C [No. 166], isolated sheet, 3 layers thick by LDA (remark: doubtful) => work function φ 4.52 eV; vs lab value: C (single-layer graphene, P63/mmc): work function 4.57 eV (monolayer)
trigonal Te [P3121], (0001) surface, 7.9 Å film by r²SCAN => work function φ 4.79 eV; vs lab value: Te (P3121): work function 4.73 eV (thermal work function)
TaWN<sub>2</sub> [No. 156], (11-20) surface plane, 4.5 Å slab by GGA-PBEsol => work function φ 3.55 eV
Al<sub>2</sub>InGaTe<sub>3</sub>Se [No. 71], (0 1 0) surface plane, 11.7 Å slab by GGA-PBEsol => work function φ 4.17 eV
ZrSeTe [No. 156], isolated sheet, 4 layers thick by PBE+D3(BJ) (remark: doubtful) => work function φ 4.87 eV
Ti<sub>3</sub>MoN<sub>2</sub> [No. 44], (1 0 0) surface plane, 6.2 Å slab by LDA => work function φ 3.96 eV
C54 TiGe<sub>2</sub> [No. 70], (0 0 1) surface plane, 11.0 Å slab by r²SCAN => work function φ 4.16 eV
TaNbSb2 [Imm2], (010) surface, 7.4 Å film by GGA-PBE => work function φ 4.47 eV
WGeSi [No. 107], (1 1 0) surface plane, 7.0 Å slab by GGA-PBE => work function φ 4.36 eV
insizwaite (PtBi<sub>2</sub>), (0 0 1) surface plane, 13.4 Å slab by GGA-PBEsol => work function φ 4.15 eV
Fe2SbAsS2 [P-1], (010) surface, 5.4 Å film by WC (remark: doubtful) => work function φ 4.39 eV
Pt3NiSi4 [P21/m], (010) surface, 8.8 Å film by r²SCAN => work function φ 4.97 eV
CaGa<sub>2</sub>GeTe [No. 186], (11-20) surface plane, 6.4 Å slab by GGA-PBE => work function φ 3.89 eV
tetragonal Fe2B [I4/mcm], (101) surface, 8.0 Å film by r2SCAN+rVV10 => work function φ 4.26 eV; vs lab value: Fe2B (I4/mcm): work function 3.3 eV
CoAl<sub>2</sub> [No. 139], (0 0 1) surface plane, 8.3 Å slab by GGA-PBEsol => work function φ 3.38 eV
FeNi<sub>3</sub>S<sub>4</sub>, isolated sheet by LDA => work function φ 5.12 eV
Sn<sub>2</sub>GeSSe<sub>5</sub>, indium on the tin site (next to 2 S and 4 Se) in a sheet, doped with 7.14% indium by GGA-PBE (remark: doubtful) => work function φ 5.78 eV
MoSiC<sub>2</sub> [No. 156], (11-20) surface plane, 7.8 Å slab by GGA-PBE => work function φ 4.56 eV
L12 AlCu<sub>3</sub> [No. 221], (1 1 1) surface plane, 8.5 Å slab by GGA-PBE => work function φ 4.65 eV
Hf<sub>2</sub>CN [No. 123], (1 1 0) surface plane, 9.2 Å slab by r²SCAN => work function φ 2.64 eV
CrO<sub>2</sub>, (100)-cut slab, ≈9-Å-thick layer by GGA-PBEsol => work function φ 6.01 eV
YScCl<sub>2</sub> [No. 10], isolated sheet, 2 layers thick by LDA => work function φ 4.80 eV
CsCl-type CoTi, (1 1 0) surface plane, 12.7 Å slab by r²SCAN (remark: doubtful) => work function φ 4.16 eV
CsCl-type FeAl, (1 1 0) surface plane, 6.1 Å slab by GGA-PBE => work function φ 4.69 eV
MnCo [No. 187], (11-20) surface plane, 8.5 Å slab by r²SCAN (remark: doubtful) => work function φ 4.41 eV
RuGe [No. 221], (1 1 0) surface plane, 6.4 Å slab by rev-vdW-DF2 => work function φ 5.03 eV
D023 ZrAl3 [I4/mmm], (100) surface, 4.0 Å film by r²SCAN => work function φ 4.00 eV; vs lab value: ZrAl3 (phase not stated): work function 3.31 eV (1400 K, approximate)
TiTaNbC<sub>3</sub> [No. 107], (1 1 0) surface plane, 6.6 Å slab by GGA-PBEsol => work function φ 3.63 eV
TaNbAsP [Imm2], (100) surface, 6.7 Å film by RPBE => work function φ 4.26 eV
L10 NiCu, (1 1 0) surface plane, 14.0 Å slab by PW91 => work function φ 4.92 eV
1T-TiTe<sub>2</sub>, isolated sheet, 4 layers thick by GGA-PBE => work function φ 4.81 eV; vs lab value: TiTe2 (1T-CdI2 type, P-3m1): work function 5.5 eV ((001) face, very-low-energy electron diffraction)
ZrTaC2 [P4/mmm], (110) surface, 4.6 Å film by GGA-PBE => work function φ 3.23 eV